2H beta-gallium selenide; r2SCAN+D4; formation energy: -0.68 eV/atom; vs experiment: GaSe (P-6m2): formation enthalpy = -159 kJ/mol, or -0.824 eV/atom (298 K)